Calculated properties

| Crystal | Space group | Case | Method | Remark | Result | experiment |
|---|---|---|---|---|---|---|
| tetragonal Ti2NiAl | I4/mmm, #139 | - | PET-OMat-S (machine-learned potential) | - | elastic constant C44 90.04 GPa; Poisson's ratio (Hill average) 0.313; longitudinal speed of sound in a polycrystal 6.245 km/s; transverse speed of sound in a polycrystal 3.255 km/s; elastic Debye temperature 442.6 K | - |
| Ta4Nb | I4/m | neutral Ta-on-Nb antisite, 25-atom cell, Nb-rich | HSE | doubtful: it includes the strain energy of another functional's geometry | defect formation energy 0.04 eV | - |
| rhombohedral Ti2CSb | R-3m, #166 | neutral Ti monovacancy, 28-atom supercell, referenced to the pure elements | HSE | doubtful: it includes the strain energy of another functional's geometry | defect formation energy 2.94 eV | - |
| orthorhombic BaScCuSe3 | Cmcm, #63 | - | r²SCAN | - | energy of formation -1.74 eV/atom | - |
| (100) tetragonal RbMgSb surface | P4/nmm, #129 | d_slab = 7.3 Å | r²SCAN | - | electron affinity 2.56 eV | - |
| CaPtP | Pmc21 | - | GGA-PBEsol | - | calculated band gap 0.00 eV | - |
| tetragonal FrK2NbO4 | I-42m, #121 | - | HSE | - | volume 22.3 Å³/atom | - |
| (100) tetragonal HoCu2Si2 surface | I4/mmm, #139 | d_slab = 7.8 Å | GGA-PBEsol | - | calculated band gap 0.00 eV | - |
| (11-20) trigonal SrYZn2Ga2 surface | P-3m1, #164 | d_slab = 4.4 Å | HSE | doubtful | work function 3.43 eV | - |
| tetragonal Sr2Pt3AuAs4 | P-4m2, #115 | neutral Sr-on-Au antisite, supercell of 40 atoms | GGA-PBEsol | - | density of states within about 0.4 eV of the Fermi level 0.343 states/eV per atom | - |
| SrCd2 | - | (110) film, about 11 Å thick | GGA-PBEsol | - | density of states within about 0.2 eV of the Fermi level 0.747 states/eV per atom | - |
| orthorhombic ScVO4 | Cmcm, #63 | - | DFT-LDA | - | volume 12.5 Å³/atom | ScVO4 (I41/amd): volume 11.72 Å³/atom (diffraction) |
| (110) tetragonal MgHfIr2 surface | P4/mmm, #123 | d_slab = 6.8 Å | r²SCAN | - | mean distance to the nearest neighbour 2.702 Å; distance between the film's outermost nuclei 4.930 Å; shortest distance between two atoms 2.649 Å | - |
| (101) tetragonal SrCu4Sn2 surface | I4/mcm, #140 | d_slab = 14.0 Å | GGA-PBEsol | - | density of states within about 0.2 eV of the Fermi level 0.356 states/eV per atom | - |
| (010) monoclinic Cd2P3I surface | C2/c, #15 | d_slab = 13.9 Å | HSE | - | ionization energy 4.86 eV | - |
| triclinic Cd6S4SeTe | P1, #1 | - | r²SCAN | - | calculated widest gap near the Fermi level 0.761 eV; calculated gap between filled and empty levels 0.761 eV | - |